Simulation summary

At the HSE06 level, CuHg2Br5 [Cm] shows a computed direct gap Eg^dir of 0.91 eV.
At the HSE06 level, ottemannite Sn2S3 shows a computed direct gap Eg^dir of 1.32 eV and a computed band gap including spin-orbit coupling of 1.24 eV. In experiments on it, the band gap is 1.1 eV.
According to r²SCAN, NaLaNiWO6 [P21] has a computed direct gap Eg^dir of 2.76 eV.
According to r²SCAN, K2ZrGe2O7 [C2/c, No. 15] has a computed direct gap Eg^dir of 4.84 eV.
At the HSE06 level, Rb2BaCdBi2 [Pmc21] shows a computed direct gap Eg^dir of 0.21 eV.
According to r2SCAN+U, KCr3O8 [C2/m] has a computed direct gap Eg^dir of 2.03 eV.
According to r2SCANh, LiYBr2Cl2 [I-4] has a computed direct gap Eg^dir of 5.16 eV and a theoretical density of 3.64 g/cc.
According to HSE06, KNa2Au3As2 [R-3m] has a computed direct gap Eg^dir of 0.76 eV.
At the HSE06 level, CsC2N3 [P1, No. 1] shows a computed direct gap Eg^dir of 3.39 eV.
According to HSE06, RbAlAsH [P3m1] has a computed direct gap Eg^dir of 2.87 eV.
At the HSE06 level, cubic BaZrO3 [Pm-3m] shows a computed direct gap Eg^dir of 4.98 eV, a theoretical density of 6.23 g/cc and an energy relative to competing phases of -65 meV/atom. In experiments on it, the smallest direct gap is 4.86 eV (cubic perovskite, UV-visible transmittance) and the density is 6.26 g/cm³ (cubic, theoretical (X-ray) density).
At the PBEsol level, HfO2 [C2/m] shows a computed direct gap Eg^dir of 4.66 eV. In the lab, HfO2 (phase not stated) shows a smallest direct gap of 5.9 eV.
At the r²SCAN level, LiPO2F2 [C2/m, No. 12] shows a computed direct gap Eg^dir of 6.50 eV.
According to HSE06, AgBrCl [C2/m, No. 12] has a computed direct gap Eg^dir of 2.24 eV.
At the HSE06 level, PbGeF8 [C2/m, No. 12] shows a computed direct gap Eg^dir of 4.79 eV.
At the PBE level, KPrPdO3 [C2/m, No. 12] (remark: 4f levels left out) shows a computed direct gap Eg^dir of 0.82 eV.
According to HSE06, Mg2ZrBr6 [P2_1/m, No. 11] has a computed direct gap Eg^dir of 0.98 eV.
According to r2SCAN+rVV10, La3CBr5 [C2/c, No. 15] has a computed direct gap Eg^dir of 2.52 eV.
According to HSE06, Cs4Mn3F13 [P4/mmm] has a computed direct gap Eg^dir of 2.68 eV.
At the HSE06 level, AlP [Cmc2_1, No. 36] shows a computed direct gap Eg^dir of 2.77 eV, a theoretical density of 2.28 g/cc and an energy relative to competing phases of 53 meV/atom. When AlP (cubic, F-43m) is measured, the density is 2.4 g/cm³ (300 K). When AlP (zincblende, F-43m) is measured, the smallest direct gap is 3.62 eV (300 K, excitonic gap, photoluminescence).
At the HSE06 level, CsClO3 [R3m] shows a computed direct gap Eg^dir of 6.90 eV.
According to HSE06, MnCuP [Pnma] has a computed direct gap Eg^dir of 0.78 eV and a theoretical density of 5.82 g/cc.
According to HSE06, BaAgO2(NO3) [C222_1, No. 20] has a computed direct gap Eg^dir of 3.21 eV.
According to HSE06, NaBF4 [P6_222, No. 180] has a computed direct gap Eg^dir of 10.11 eV.
At the HSE06 level, cubic double perovskite Cs2AgSbI6 shows a computed direct gap Eg^dir of 2.02 eV.
According to r²SCAN, monoclinic Na3YCl6 [P2_1/c, No. 14] has a computed direct gap Eg^dir of 5.79 eV.
At the r²SCAN level, Rb2LiAlF6 [Fm-3m] shows a computed direct gap Eg^dir of 8.66 eV.
At the HSE06 level, NbCoSi [F-43m, No. 216] shows a computed direct gap Eg^dir of 1.91 eV.
At the HSE06 level, FeTaO4 [P2_1/c, No. 14] shows a computed direct gap Eg^dir of 3.73 eV.
At the r2SCANh level, marcasite LiO2 shows a computed direct gap Eg^dir of 1.79 eV and a theoretical density of 2.39 g/cc.
At the HSE06 level, NaMoF6 [Fm-3m, No. 225] shows a computed direct gap Eg^dir of 2.26 eV.
According to HSE06+D3, LuOCl [Pmmn, No. 59] has a computed direct gap Eg^dir of 6.68 eV, a theoretical density of 6.21 g/cc and an energy relative to competing phases of 72 meV/atom.